DFT results

[r²SCAN] Cs3SeS2 (P-62m): cell volume per atom = 41.9 Å3/atom
[r²SCAN] LaYAl2 (P21/m): cell volume per atom = 27.6 Å3/atom
[r2SCAN+rVV10] HfCuCsSe3 (Cmcm): cell volume per atom = 26.0 Å3/atom
[r²SCAN] stannite-type SnCdCu2Te4: cell volume per atom = 30.2 Å3/atom
[HSE06] rock-salt AgBr (Fm-3m): cell volume per atom = 24.9 Å3/atom [observed: volume 24.04 Å³/atom (diffraction)]
[r²SCAN] OsW2Ta (P4_2/mmc): cell volume per atom = 16.0 Å3/atom
[r²SCAN] Rh2Ca2Ge (Fdd2): cell volume per atom = 20.9 Å3/atom
[r2SCAN+U+rVV10] Cr2CoBr6 (Pnnm): cell volume per atom = 26.0 Å3/atom
[r²SCAN] ReV5N4 (P-6m2): cell volume per atom = 9.7 Å3/atom
[r²SCAN] CoCuF6 (R-3): cell volume per atom = 11.4 Å3/atom
[PBE] PaGdO4 (P4/mmm): cell volume per atom = 13.3 Å3/atom
[r2SCAN0] HeCs2SiF6 (Immm): cell volume per atom = 19.4 Å3/atom
[r²SCAN] La3O4 (P-3m1): cell volume per atom = 18.4 Å3/atom
[r²SCAN] PbMnMg (P4/nmm): cell volume per atom = 22.0 Å3/atom
[r²SCAN] TiFeP (Pnma): cell volume per atom = 12.2 Å3/atom
[r2SCAN+U+rVV10] MnRbO2 (P2_1/m): cell volume per atom = 15.4 Å3/atom